{"formula": "HfZrSiO6", "sg": "P2221", "case": "P2221 site ordering, fraction of unlike pairs = 0%", "xc": "PBEsol", "volume [Å³/atom]": 20.7}
{"formula": "InGaAlAs3", "sg": "P3m1", "xc": "PBE", "volume [Å³/atom]": 25.5}
{"formula": "orthorhombic chromium(III) vanadate", "case": "under uniaxial strain of -1% in the [001] direction", "xc": "PBE", "volume [Å³/atom]": 11.8, "observed": "unstrained CrVO4 (Cmcm): volume 11.38 Å³/atom (diffraction)"}
{"formula": "Pb4SSeTe2", "sg": "Pmm2", "case": "(010) plane strained biaxially by +0.8%", "xc": "PBEsol", "volume [Å³/atom]": 30.6}
{"formula": "ordered InSb0.75P0.25", "sg": "P-43m", "case": "under uniaxial strain of -0.75% in the [110] direction", "xc": "MACE-MPA-0+D3(BJ) (machine-learned potential)", "volume [Å³/atom]": 32.2}
{"formula": "Ru2TaTi", "sg": "P4/mmm", "xc": "SCAN", "volume [Å³/atom]": 14.8}
{"formula": "ordered Zr0.5Ti0.5Si2", "sg": "F222", "case": "(010) plane strained biaxially by -0.8%", "xc": "PET-OMat-S (machine-learned potential)", "volume [Å³/atom]": 15.3}
{"formula": "Mg2Li2CO", "sg": "R3m", "case": "external pressure of 1.5 GPa", "xc": "PBEsol", "volume [Å³/atom]": 11.1}
{"formula": "TiLaSi", "sg": "I41md", "xc": "PBE", "volume [Å³/atom]": 24.4}
{"formula": "PdNi2", "sg": "P-3m1", "xc": "SCAN", "remark": "doubtful", "volume [Å³/atom]": 12.1}
{"formula": "AlGaY2N4", "sg": "Pmm2", "xc": "LDA", "volume [Å³/atom]": 13.2}
{"formula": "scandium orthoaluminate (ScAlO3)", "sg": "R-3c", "xc": "rigid-ion Morse (force field)", "volume [Å³/atom]": 9.8, "observed": "ScAlO3 (Pnma): volume 9.30 Å³/atom (293 K, diffraction)"}
{"formula": "indium gallium zinc oxide (InGaZnO4)", "sg": "R3m", "xc": "PBEsol+D3(BJ)", "volume [Å³/atom]": 11.5}
{"formula": "dicesium telluride (Cs2Te)", "sg": "Fm-3m", "xc": "LDA", "volume [Å³/atom]": 53.0}
{"formula": "Mo2WN3", "sg": "P-3m1", "case": "under uniaxial strain of -2% in the [1-100] direction", "xc": "PBEsol", "volume [Å³/atom]": 9.8}
{"formula": "Al5Cu3Co", "sg": "P2/m", "xc": "r2SCAN", "remark": "doubtful", "volume [Å³/atom]": 15.4}